First-principles data

HSE06@PBE predicts that RbLaAsCl in R3m (-1% biaxial strain in the (0001) plane) has a calculated band gap of 2.54 eV.
DFT-PBE predicts that InCu7O4 in R-3m, No. 166 (at a pressure of 2 GPa) (remark: doubtful: the gap is so narrow that the bands may be crossed or inverted) has a calculated band gap of 0.08 eV.
DFT-PBE gives In4SbAs3 in P3m1, No. 156 ((0001)-plane biaxial strain: -0.8%) a calculated band gap of 0.00 eV.
PBEsol+U predicts that WCrO6 in P4/mmm, No. 123 (ε_biax = -3% in the (001) plane, all other strains zero) has a calculated band gap of 0.00 eV.
PW91+SOC predicts that a 2D slab of Bi3AsSe6 (uniaxial strain ε_xx = +4.8%, x ∥ shortest lattice vector) has a calculated band gap of 0.27 eV.
DFT (LDA) gives MgCdSnGeO6 in R3, No. 146 (lattice parameters set to MgZnSnGeO6 values) a calculated band gap of 2.22 eV.
GW (G₀W₀@PBE) gives Ga4TeSe2S in P3m1 a calculated band gap of 1.39 eV.
HSE06@PBE predicts that Mg2ZnO3 in P-3m1 (+1.6% uniaxial strain along [1-100], other dimensions held) has a calculated band gap of 4.86 eV.
DFT-r2SCAN gives HfTiZr2O8 in I-42m, No. 121 ([001] axis strained uniaxially by +0.75%) a calculated band gap of 3.86 eV.
r2SCAN+rVV10 predicts that CuO in P63/mmc (at 2 GPa) has a calculated band gap of 0.00 eV.
DFT-PBE gives HfZr6TiN8 in P2/m, No. 10 ([010] axis strained uniaxially by -3%) a calculated band gap of 0.00 eV.
DFT-HSE06 predicts that cubic strontium titanium trioxide in Pm-3m, No. 221 ((001)-plane biaxial strain: -1%) has a calculated band gap of 3.19 eV. When unstrained SrTiO3 (cubic perovskite, Pm-3m) is measured, the band gap is 3.2 eV.
DFT-PBE gives a 2D slab of Bi4S3Se3 a calculated band gap of 0.90 eV.
PBE0@PBE gives In7GaTe4Se4 in Pm, No. 6 ([100] axis strained uniaxially by +1%) (remark: doubtful: a single step from semilocal orbitals may not be sound here) a calculated band gap of 1.12 eV.
DFT-PBEsol gives B4N3P in P-6m2, No. 187 a calculated band gap of 0.32 eV.
DFT-PBEsol gives Ag3LiS2 in Ibam, No. 72 (+1.5% uniaxial deformation along [100], cell otherwise fixed) a calculated band gap of 1.43 eV.
r2SCAN+rVV10 gives Al4Se3S in P3m1, No. 156 ((0001)-plane biaxial strain: +0.8%) a calculated band gap of 1.42 eV.
HSE06@PBE gives SrCaNCl in R3m, No. 160 a calculated band gap of 3.38 eV.
HSE06@PBE predicts that Al3GaO6 in Cm, No. 8 (ε_biax = +4.5% in the (010) plane, all other strains zero) has a calculated band gap of 4.63 eV. When Al3GaO6 (alloy, R-3c) is measured, the band gap is 7.88 eV (film, XPS energy-loss onset).
DFT-PBE predicts that SiHfO4 in P4/nbm has a calculated band gap of 3.91 eV. When SiHfO4 (amorphous) is measured, the band gap is 6.0 eV.
DFT (LDA) gives HfP2S6 in Fdd2, No. 43 a calculated band gap of 2.21 eV.
DFT (LDA) gives a 2D slab of Bi2Te2Se (in-plane ε_xx = ε_yy = +1.6%) a calculated band gap of 0.67 eV.
HSE06@PBE predicts that BAlN2 in P-4m2 (-1.5% biaxial strain in the (001) plane) has a calculated band gap of 4.58 eV.
DFT-r2SCAN gives Ge2SeTe in Cm, No. 8 (ordering with Cm symmetry, 56% of pairs unlike) a calculated band gap of 0.47 eV.
DFT-HSE06 gives In2AlP3 in P3m1, No. 156 ([0001] axis strained uniaxially by +0.8%) a calculated band gap of 1.84 eV.
HSE06@PBE gives Zr2RhAuSn2 in R3m, No. 160 a calculated band gap of 1.05 eV.
DFT-PBEsol gives ZrTiN2 in Cmmm, No. 65 ((010)-plane biaxial strain: +0.5%) a calculated band gap of 0.00 eV.
SCAN predicts that GeBi2Ga2Te7 in P-3m1, No. 164 has a calculated band gap of 0.00 eV.
r2SCAN+D3(BJ)-ATM predicts that Hf2ZrGeO8 in R3m has a calculated band gap of 2.81 eV.
DFT-PBE gives K2AgSbI6 in Fm-3m (at 2 GPa) a calculated band gap of 0.17 eV.
HSE06@PBE gives Ga2PAs in Pmn2_1, No. 31 ((001)-plane biaxial strain: +2%) a calculated band gap of 1.66 eV. Experimentally, unstrained Ga2PAs (alloy, F-43m) has a band gap of 2.0 eV (300 K).
PBE0@PBE gives Hf2Zr2SnS10 in P-3m1 (-0.75% biaxial strain in the (0001) plane) a calculated band gap of 2.34 eV.